First-principles data

Crystal & Space group & System & observed & Method & Remark & Result \\
\hline
TiV3O6 & R3 & - & - & r2SCAN+rVV10 & - & ΔH$_{f}$ -2.86 eV per atom \\
Zr$_{4}$CN & No. 65 & under biaxial strain of +2% in the (010) plane, other dimensions fixed & - & HSE & - & lowest zone-center optical phonon frequency (negative if imaginary) 78.96 cm^-1 \\
ordered Ga$_{0.6}$Al$_{0.4}$As$_{0.8}$Sb$_{0.2}$ & No. 160 & - & - & PET-OMat-S (machine-learned potential) & - & atomic volume 24.9 A^3/atom \\
KAg$_{3}$ZrSe$_{4}$ & No. 215 & -0.8% uniaxial strain parallel to [110] & - & HSE & without LO-TO splitting & highest phonon wavenumber at q = 0 (without LO–TO splitting) 284 cm^-1 \\
Ga5P2Sb3 & Imm2 & - & - & PET-MAD-S 1.6 (machine-learned potential) & - & ΔH$_{f}$ -0.30 eV per atom \\
Sc$_{2}$GeN & No. 194 & - & - & GGA-PBEsol & - & lowest zone-center optical phonon frequency (negative if imaginary) 90.20 cm^-1; phonon-induced electrical resistivity parallel to the basal plane at 300 K 17.19 μΩ-cm; c-axis resistivity due to electron-phonon scattering at 300 K 104.5 μΩ-cm; electron-phonon coupling strength λ 0.322; electron mean free path at 300 K 8.340 nm \\
Mg$_{3}$Sc$_{2}$Os & No. 123 & - & - & r²SCAN & without LO-TO splitting & highest phonon wavenumber at q = 0 (without LO–TO splitting) 308 cm^-1 \\
GeNi$_{3}$Si$_{2}$ & No. 99 & - & - & DFT-LDA & - & ΔH$_{f}$ -0.28 eV per atom \\
Cs$_{2}$PdPt$_{2}$Se$_{4}$ & No. 69 & - & - & DFT-LDA & doubtful: it includes the strain energy of another functional's geometry & energy of mixing ΔE$_{mix}$ (reference states: Cs$_{2}$Pt$_{3}$Se$_{4}$ and Cs$_{2}$Pd$_{3}$Se$_{4}$, both in space group Fmmm) -3.164 meV/atom \\
ZnFe$_{7}$N$_{2}$ & No. 139 & - & - & GGA-PBEsol & doubtful: two programs disagree under PBEsol & total magnetic moment per atom 1.53 μB per atom \\
AlPO4 & P21 & +1.2% biaxial strain in the (001) plane & unstrained AlPO4 (P3221): volume = 12.88 Å³/atom (298 K, diffraction) & PET-OMat-S (machine-learned potential) & - & atomic volume 16.5 A^3/atom \\
NaHgBiBr$_{3}$Cl$_{3}$ & No. 1 & - & - & GGA-PBEsol & doubtful: two programs disagree under PBEsol & conduction-band effective mass 1.35 m0 \\
Sr$_{3}$TiSn$_{2}$O$_{9}$ & No. 164 & - & - & SevenNet-l3i5 (machine-learned potential) & - & ΔH$_{f}$ -2.50 eV per atom \\
ordered Hg$_{0.25}$Zn$_{0.75}$S$_{0.5}$Se$_{0.5}$ & No. 156 & - & - & LAK & - & calculated band gap 1.37 eV \\
TaAu$_{5}$ & No. 12 & - & - & LDA (VWN) & - & DOS near E$_{F}$ (about ±0.2 eV) 0.457 states/eV per atom \\
AuPd$_{3}$ & No. 139 & constrained to the AuCu$_{3}$ lattice & - & r²SCAN & - & DOS near E$_{F}$ (about ±0.2 eV) 1.205 states/eV per atom; avg. Fermi velocity v$_{F}$ 3.156 10⁵ m/s; unscreened plasma energy averaged over polarisation directions 6.322 eV; unscreened plasma energy in the basal plane 6.567 eV; intraband plasma energy for polarisation parallel to the c axis 5.800 eV; directionally averaged resistivity–mean free path product 6.699 10⁻¹⁶ Ω m² \\